aluminum arsenide was studied in PBE+D3, where its average volume per atom equals 22.7 A^3/atom. As measured, AlAs (F-43m) has a volume of 22.67 Å³/atom (diffraction). Within LDA, bismuth copper oxyselenide [P4/nmm] is found to have a longitudinal sound velocity of 3.96 km/s, a transverse acoustic velocity of 2.02 km/s and a Debye temp. of 264 K. Measurements on it find a longitudinal speed of sound of 3290 m/s (298 K), a transverse speed of sound of 1900 m/s (298 K) and a Debye temperature of 243 K (polycrystal, from elastic constants, from ultrasonic speeds of sound). Within G₀W₀@r²SCAN, Na2CdGe2Se6 [Cc] (on the r2SCAN+rVV10 structure) is found to have a computed minimum vertical gap between the valence and conduction bands of 3.04 eV. Within PBE, chalcopyrite silver thiogallate [I-42d] is found to have an average volume per atom of 22.2 A^3/atom. Measurements on it find a volume of 21.15 Å³/atom (diffraction). Within r²SCAN+D3, Fe3Al2Si3O12 [Ia-3d] (remark: D3 may have made this false) is found to have a ΔEf of -2.61 eV/atom. As measured, it has a formation enthalpy of -5249.8 kJ/mol (almandine, 298 K, calorimetry). AlSb [F-43m] (on the r2SCAN+rVV10 structure) was studied in HSE06 with spin-orbit coupling, where its computed minimum vertical gap between the valence and conduction bands equals 2.09 eV. In the lab, AlSb (F-43m) shows a smallest direct gap of 2.27 eV (300 K). Within r2SCAN, EuF3 [Pnma] is found to have a net magnetic moment μ of 1.50 Bohr magnetons per atom. gallium trifluoride [R-3c] was studied in LAK, where its ΔEf equals -3.03 eV/atom. In experiments on it, the formation enthalpy is -1163 kJ/mol (hexagonal). K3Cu3Th2S7 [Cmcm] was studied in RPBE, where its computed minimum vertical gap between the valence and conduction bands equals 1.51 eV. Measurements on K3Cu3Th2S7 (Cmcm) find an optical gap of 2.49 eV (at an unstated temperature, by optical spectroscopy). Within r2SCAN, lithium hexafluorozirconate [P-31m] is found to have an atomisation energy per atom of 5.26 eV/atom. SmPd2Al3 [P6/mmm] was studied in BEEF-vdW, where its average volume per atom equals 18.3 A^3/atom. Experiment gives it a volume of 17.76 Å³/atom (diffraction). Within r²SCAN+D3, Ca(OH)2 [P-3m1] (remark: without LO-TO splitting) is found to have an ω_max(Γ) of 3805 cm⁻¹. Experimentally, it has a highest zone-centre phonon of 3637 cm⁻¹ (portlandite, powder, FTIR). Within G₀W₀@r²SCAN, KBaB5O9 [P21/c] (on the r2SCAN structure) is found to have a computed minimum vertical gap between the valence and conduction bands of 8.24 eV. Within BEEF-vdW, with its ensemble's spread, iron trigallide [P42/mnm] is found to have a ΔEf of -0.17 eV/atom. As measured, FeGa3 (P42/mnm) has a formation enthalpy of -99.2 kJ/mol (powder, 298 K, direct synthesis calorimetry). EuGa2Se4 [Fddd] was studied in LDA, where its net magnetic moment μ equals 0.00 Bohr magnetons per atom. Bi2Hg3S2Cl8 [C2/m] was studied in B3LYP, where its average volume per atom equals 29.9 A^3/atom. Measurements on it find a volume of 26.40 Å³/atom (293 K, diffraction).